[optB88-vdW] CdFeOS (R3m): net spin moment = 0.93 μB/atom
[LDA] orthorhombic Fe4Ni (Fmmm), -0.5% biaxial strain in the (001) plane: net spin moment = 1.68 μB/atom; vs experiment: unstrained Fe0.8Ni0.2 (alloy): saturation moment per atom 2.22 μB
[PBE] orthorhombic ZrCo6Tl6 (Immm): net spin moment = 0.00 μB/atom
[PBE] Ni (Fm-3m): net spin moment = 0.67 μB/atom; vs experiment: saturation moment per atom 0.61 μB (fcc, 298 K)
[PBE] LaScCr2O6 (R3), at 5 GPa: net spin moment = 0.00 μB/atom
[PBE] trigonal MgMn2Te3 (P-3m1), on the lattice of CdMn2Te3: net spin moment = 0.00 μB/atom
[rSCAN] cubic MnO2 (Pa-3), spins alternating (001) planes: net spin moment = 0.00 μB/atom
[LDA] CoPtAl (F-43m): net spin moment = 0.56 μB/atom
[r²SCAN] TaCo7 (P4/mmm): net spin moment = 1.17 μB/atom
[PBE] orthorhombic ordered VTa0.5Nb0.5O4 (Immm), +0.8% uniaxial strain along [001]: net spin moment = 0.33 μB/atom
[PBE] monoclinic IrCoAl2 (P2_1): net spin moment = 0.12 μB/atom
[PBE] YCo5 (P6/mmm): net spin moment = 1.17 μB/atom; vs experiment: saturation moment per atom 1.388 μB
[PBE] orthorhombic La2NiO4 (Fmmm), +4.5% shear strain between [110] and [001]: net spin moment = 0.00 μB/atom
[PBEsol] orthorhombic LiFePO4 (Pnma), +1% biaxial strain in the (001) plane, other dimensions held: net spin moment = 0.57 μB/atom; vs experiment: unstrained LiFePO4 (orthorhombic olivine, Pnma): saturation moment per atom 0.6286 μB (single crystal, in a saturating field, 5 K, pulsed-field magnetization)
[PBE] tetragonal CrWVO6 (P-42_1m), +2.4% biaxial strain in the (001) plane: net spin moment = 0.55 μB/atom
[LDA] orthorhombic Fe5Co6Pt (Pmmm), +5.4% shear strain between [100] and [001]: net spin moment = 1.89 μB/atom
[rev-vdW-DF2] cubic Ru2FeSn (Fm-3m): net spin moment = 1.03 μB/atom; vs experiment: saturation moment per atom 0.825 μB (Heusler, 77 K, in a field of 7 kOe)
[LAK] orthorhombic ordered Cd0.5Zn0.5Mn2O4 (F222): net spin moment = 0.00 μB/atom
[vdW-DF-cx] cubic TiIn (Pm-3m) (remark: doubtful): net spin moment = 0.00 μB/atom
[PBE] orthorhombic ordered FeGe1.5Si0.5 (Fmm2), +3% shear strain between [001] and [010]: net spin moment = 0.00 μB/atom
[r²SCAN] tetragonal MnFePtNi (P4mm) (remark: not the ground state): net spin moment = 2.11 μB/atom
[PBEsol] orthorhombic Hf2ZrMoO8 (Pmm2): net spin moment = 0.17 μB/atom
[r2SCAN+rVV10] cubic Mn3Ni2Si (Fd-3m): net spin moment = 1.93 μB/atom
[PBEsol] YFe2 (P63/mmc), +1.5% biaxial strain in the (0001) plane: net spin moment = 0.98 μB/atom; vs experiment: unstrained YFe2 (cubic, Fd-3m): saturation moment per atom 0.967 μB (magnetization)